| Compound | Space group | System | measured | Theory | Remark | Highest-frequency Γ mode without LO–TO splitting [cm-1] |
|---|---|---|---|---|---|---|
| TaHf<sub>3</sub>P<sub>4</sub> | P3m1 | - | - | PET-OMAD-S (machine-learned potential) | without LO-TO splitting | 412 |
| Cu<sub>3</sub>Ni<sub>3</sub>Ru | I4mm | - | - | MACE-MPA-0 (machine-learned potential) | without LO-TO splitting | 259 |
| GaAlAu<sub>2</sub>O<sub>4</sub> | R-3m | - | - | HSE12s | without LO-TO splitting | 773 |
| Al3In3Se2S4 | P1 | - | - | PET-OMAD-S (machine-learned potential) | without LO-TO splitting | 391 |
| CrTa<sub>2</sub> | I4/mmm | - | - | MACE-MPA-0 (machine-learned potential) | without LO-TO splitting | 232 |
| Ni<sub>3</sub>Co<sub>3</sub>FeMn | P4mm | - | - | PET-OMat-S (machine-learned potential) | without LO-TO splitting | 279 |
| GaAg<sub>2</sub>In<sub>6</sub> | P-3m1 | - | - | PET-MAD-S 1.6 (machine-learned potential) | without LO-TO splitting | 133 |
| SnIn<sub>4</sub>Sb<sub>2</sub>Se | I-42m | - | - | vdW-DF-C09 | without LO-TO splitting | 189 |
| ZnMgSSe | Pm | biaxially strained by +1.6% in the (001) plane, cell otherwise fixed | - | PBEsol | without LO-TO splitting | 337 |
| Ga<sub>2</sub>IrBa | Cmcm | - | - | SevenNet-0 (machine-learned potential) | doubtful: it relaxed to a cell whose proportions differ from the given one's by over 8%; without LO-TO splitting | 183 |
| C4H10N2S4 | P21/c | at 2 GPa | - | r2SCAN+D3(BJ) | without LO-TO splitting | 3425 |
| PdCo<sub>5</sub> | P-3m1 | - | - | PBEsol | without LO-TO splitting | 281 |
| AgRbC<sub>2</sub> | P4<sub>2</sub>/mmc | - | AgRbC2 (P4/mmm): highest zone-centre phonon 1961 cm⁻¹ (powder, Raman) | PET-OMAD-S (machine-learned potential) | without LO-TO splitting | 1989 |
| NiCoRu | P3m1 | - | - | r2SCAN | without LO-TO splitting | 289 |
| xenon dichloride (XeCl<sub>2</sub>) | I4/mmm | - | - | SevenNet-0+D3(BJ) (machine-learned potential) | doubtful: it relaxed to a cell whose proportions differ from the given one's by over 8%; without LO-TO splitting | 532 |
| AlB2-type HfB2 | P6/mmm | - | - | CHGNet 0.3.0 (machine-learned potential) | without LO-TO splitting | 768 |